Task: estimate the r²SCAN+rVV10 result for Cs2PdCl4 (space group P4/mmm).
Answer: cell volume per atom 36.0 A^3/atom
In experiments on it, the volume is 36.76 Å³/atom (diffraction).

Q: What does PBE give for Li6CoAl3 (space group P4mm, tetragonal)?
A: The E_form is -0.18 eV per atom.

Q: What does r2SCAN give for CaZnH4 (space group Cmcm, orthorhombic)?
A: The E_form is -0.35 eV per atom.

Task: estimate the DD-r²SCANH result for Be2BCN (space group P63/mmc).
Answer: DD-r²SCANH Eg(min. direct) − Eg(fundamental) 1.85 eV

Q: What does r²SCAN+U give for KFe2Cr2O7 (space group P312, trigonal)?
A: The theoretical density is 3.96 g/cm^3.

Q: What does r2SCAN give for Sc4Ni3Ge4 (space group C2/m, monoclinic)?
A: The net spin moment is 0.00 μB per atom.

Task: estimate the PBE result for Rb3TaSe4 (space group I-43m, cubic).
Answer: calculated direct band gap 2.12 eV

Q: What does r²SCAN+U+rVV10 fit to orders, Monte Carlo give for Bi3Mn4O12(NO3) (space group P312)?
A: The Néel temperature from energy mapping is 8 K.

Q: What does PBE give for ErRhIrSi2 (space group P4/nmm, tetragonal) (remark: 4f levels left out)?
A: The calculated band-gap energy is 0.00 eV.

Task: estimate the an optimally tuned hybrid (PBE-based) result for LaTh2O4N (space group R3m, rhombohedral).
Answer: optimally tuned αSR 16.8 % and spread of the Wannier function used for tuning 2.37 Å²

Q: What does PBE give for LiBaAs (space group P63/mmc)?
A: The E_form is -1.00 eV per atom.

Q: What does r²SCAN+U give for MnPd2F7 (space group P21)?
A: The maximum local magnetic moment is 3.34 μ_B, the magnetic polarization J is 0.00 T and the E(lowest non-FM order) − E(FM) is -52.5 meV per magnetic atom.

Q: What does PBE give for ThSiO4 (space group I4_1/a, tetragonal)?
A: The net spin moment is 0.00 μB per atom.

Task: estimate the r²SCAN+U result for Sr6Mn3O11 (space group Immm, orthorhombic).
Answer: cell volume per atom 13.7 A^3/atom

Task: estimate the r²SCAN+rVV10 result for AcSbTe (space group Pnma, orthorhombic).
Answer: theoretical density 7.73 g/cm^3, cohesive energy (E_coh) 4.55 eV per atom and total density of states (TDOS) at EF 0.01 per eV per atom

Q: What does r²SCAN+U give for FeCrO4 (space group P2/c, monoclinic)?
A: The calculated direct band gap is 0.59 eV.

Q: What does r2SCAN give for LuZrAl2 (space group R3m)?
A: The net spin moment is 0.00 μB per atom.

Q: What does HSE06 give for KHS (space group P4/nmm)?
A: The calculated direct band gap is 4.53 eV.

Q: What does PBEsol+DMFT at 600 K, paramagnetic give for KMn4AsSe3 (space group Amm2) (double counting: following, kelvin: 600)?
A: The Eg (DMFT, paramagnetic) is 1.9 eV, the max. long-lived local moment mz (DMFT, PM phase) is 4.7 μ_B and the largest equal-time local moment ⟨m_z²⟩^(1/2) from dynamical mean-field theory (DMFT) is 4.69 μ_B.

Q: What does r2SCAN give for BaFe2O2Se2 (space group C2/m, monoclinic)?
A: The cell volume per atom is 22.5 A^3/atom.

Q: What does r²SCAN+rVV10 give for Cs2Rh3Nb3Te12 (space group P1, triclinic)?
A: The cell volume per atom is 34.0 A^3/atom.

Task: estimate the r²SCAN+rVV10 result for Cs5Na3Br8 (space group Pmmm, orthorhombic).
Answer: E_form -1.89 eV per atom

Task: estimate the HSE06 result for KLi2F3 (space group Immm, orthorhombic).
Answer: calculated band-gap energy 9.53 eV

Q: What does HSE06 give for Li2MnTeSe (space group P4_2mc, tetragonal)?
A: The calculated direct band gap is 2.64 eV.